Simulation summary

At the PBEsol level, the (110) facet of Rh4MnHf5 (P4/mmm) (6.8 Å slab) shows a calculated E_gap of 0.00 eV.
At the r²SCAN level, the (100) facet of AlPdRhZr (I-4m2) (6.2 Å slab) shows a mean NN distance of 2.660 Å, a vertical distance between the film's topmost and bottommost nuclei of 4.471 Å and a separation of the closest pair of atoms of 2.569 Å.
In the lab, Pt4SrGe12 (Im-3) shows a = 8.651 Å (295 K, powder X-ray diffraction). At the r²SCAN level, filled skutterudite Pt4SrGe12 shows a cell parameter a of 8.682 Å.
At the MACE-MPA-0 (machine-learned potential) level, Rh5Cr (P-62m) shows an isotropic shear modulus μ (Hill approximation) of 125.4 GPa, a Hill-averaged Young's modulus of 323.9 GPa, a C11 of 484.4 GPa, a C12 of 187.0 GPa, a C13 of 154.1 GPa and a C33 of 391.9 GPa.
At the r2SCAN+rVV10 level, the Sn_i^{×} defect in SnTiZrS6 (P3m1) (pure-element reservoirs, 36-atom supercell) (remark: doubtful: it includes the strain energy of another functional's geometry) shows an E_f of 1.08 eV.
At the r²SCAN level, the (100) facet of zircon-type VLuO4 (I41/amd) (10.5 Å slab) shows a valence band maximum below the vacuum level of 7.68 eV.
At the HSE06 level, the Mg_Y^{×} defect in D019 YMg3 (in the yttrium-rich limit, using a cell of 24 atoms) (remark: doubtful: it includes the strain energy of another functional's geometry) shows an E_f of 0.91 eV.
According to r²SCAN, Bi3Ag4Ca4Sb (Pm) has a crystal density of 7.083 g/cm^3, a mean NN distance of 3.020 Å, a cell parameter a of 7.832 Å, a unit-cell parameter b of 4.640 Å, a unit-cell parameter c of 8.648 Å and a ∠(a, c) of the conventional cell of 90.21 degrees.
According to PBEsol+DMFT, the Nb_Sn defect in rock salt SnSe (Fm-3m) (6.25% Nb substitution) has a largest lasting magnetic moment of any d shell in the paramagnetic regime of 2.769 μ_B and a highest instantaneous on-site magnetic moment of the d electrons of 2.980 μ_B.
According to PBEsol+D3(BJ), Ga2In2SSe3 (Pm) has a mean atomic volume of 25.0 A^3/atom.
At the PBEsol level, a neutral In vacancy (10-fold site) in In5Al (Fmmm) (24-atom cell, In-rich) (remark: doubtful) shows an E_f of 0.31 eV.
According to rVV10, a 2D sheet of Bi2SSe2 (R3m) (3L) (remark: doubtful) has a valence band maximum below the vacuum level of 6.32 eV.
At the HSE06 level, the (110) facet of ZnRuHf2 (P4/mmm) (13.6 Å slab) shows a workfunction of 4.36 eV.
According to MS2, the (100) facet of Ga3NPAs (Imm2) (7.4 Å slab) (remark: doubtful: the gap is so narrow that the bands may be crossed or inverted) has a calculated E_gap of 0.14 eV.
According to HSE06, the (11-20) facet of HgCaBr2 (R-3m) (8.3 Å slab) has a calculated E_gap of 3.38 eV.
At the r²SCAN level, Al3MoW2N6 (P3m1) shows a cell parameter a of 3.013 Å and a unit-cell parameter c of 17.00 Å.
According to r²SCAN, Ni6HfSb (P4/mmm) has a cell parameter a of 3.699 Å, a unit-cell parameter c of 7.341 Å, a crystal density of 10.79 g/cm^3, a mean NN distance of 2.606 Å and a mean bond length at the Hf site for 12-fold coordination of 2.609 Å.
At the HISS level, the P_Sb defect in a sheet of SbBO3 (substitution level 1/6) (remark: doubtful) shows a conduction band minimum below the vacuum level of 1.86 eV.
According to r²SCAN, Fe5Pt (R-3m) (remark: not the ground state) has a cell parameter a of 3.991 Å, a unit-cell parameter c of 19.95 Å, a crystal density of 8.583 g/cm^3, a mean NN distance of 2.388 Å and a separation of the closest pair of atoms of 2.323 Å.
At the HSE06 level, the (110) facet of InAg4Sc5 (P4/mmm) (9.6 Å slab) (remark: doubtful: it includes the strain energy of another functional's geometry) shows a γ_surf of 1.22 J/m².
At the r²SCAN level, the Al_Sn defect in A15 SnMo3 (substitution level 1/8) shows a cell parameter a of 5.076 Å, an average bond length at the dopant site (12 nearest neighbors) of 2.782 Å and a relative variation of the volume per atom of -1.021 %.
According to AM05, the V_F^{×} defect in Rb2SiH5F (I4mm) (36-atom supercell) has a M_tot per cell of 1 μ_B and a maximum local spin moment of 0.032 μ_B.
According to HSE06, the V_Si^{×} defect (next to 4 Ir) in Ir3Si7 (Im-3m) (40-atom supercell) has a calculated maximum bandgap in the neighbourhood of the Fermi energy of 0.291 eV and a calculated gap between the highest occupied and lowest unoccupied levels of 0.000 eV.
Experimentally, NbAgO3 (Pbcm) has a volume of 12.15 Å³/atom (292 K, diffraction). At the r2SCAN+rVV10 level, cubic perovskite NbAgO3 shows a mean atomic volume of 12.3 A^3/atom.